Measurements on CuSiO3·H2O (R-3) find a volume of 9.34 Å³/atom (diffraction). When dioptase (CuSiO₃·H₂O) is calculated with HSE, the volume is 10.0 Å³/atom. When BiCdClO2 (P21/m) is measured, the volume is 18.65 Å³/atom (293 K, diffraction). We ran optB88-vdW on BiCdClO₂ (space group #11) and found that its volume is 19.3 Å³/atom. Measurements on EuGeS4Zn (Fddd) find a volume of 23.04 Å³/atom (296 K, diffraction). When EuGeS₄Zn (space group #70) is calculated with B3LYP, the volume is 25.0 Å³/atom. As measured, GeO2 (P42/mnm) has a volume of 9.26 Å³/atom (diffraction). When rutile GeO₂ (space group #136) is calculated with vdW-DF2, the volume is 10.3 Å³/atom. When Mg3Sb2 (P-3m1) is measured, the volume is 26.18 Å³/atom (diffraction). We ran vdW-DF3-opt2 on α-Mg₃Sb₂ and found that its volume is 26.1 Å³/atom. Measurements on B6La (Pm-3m) find a volume of 10.26 Å³/atom (diffraction). We ran PBE+D3 on B₆La (space group #221) and found that its volume is 10.0 Å³/atom. In the lab, Te (P3121) shows a volume of 33.99 Å³/atom (diffraction). We ran B3LYP on t-Te (remark: it relaxed far from the starting structure) and found that its volume is 49.3 Å³/atom. In the lab, FeSO4 (Pnma) shows a volume of 11.81 Å³/atom (293 K, diffraction). We ran r2SCAN0 on FeSO4 (space group Pnma) and found that its volume is 11.7 Å³/atom. Experimentally, O3Sc2 (Ia-3) has a volume of 11.89 Å³/atom (296 K, diffraction). When cubic O₃Sc₂ is calculated with MS2, the volume is 11.9 Å³/atom. Experiment gives PbCl2 (Pnma) a volume of 25.91 Å³/atom (diffraction). We ran revTPSS on cotunnite (PbCl2) (space group Pnma) and found that its volume is 26.4 Å³/atom. Experimentally, LiNbO3 (R3c) has a volume of 10.55 Å³/atom (diffraction). When ferroelectric LiNbO₃ (space group #161) is calculated with PBE+D3, the volume is 10.6 Å³/atom. In experiments on CeN (Fm-3m), the volume is 15.73 Å³/atom (diffraction). When CeN (space group #225) is calculated with revPBE, the volume is 16.4 Å³/atom. We ran optB86b-vdW on Heusler GaHfPd₂ and found that its volume is 16.2 Å³/atom. When chalcopyrite AgFeSe₂ is calculated with GGA-PBE, the volume is 24.1 Å³/atom. In experiments on BaIn2O4 (P21/c), the volume is 14.68 Å³/atom (diffraction). We ran GGA-PBE on BaIn2O4 (space group P21/c) and found that its volume is 15.3 Å³/atom. When Ir₃La (space group #166) is calculated with revTPSS, the volume is 18.1 Å³/atom.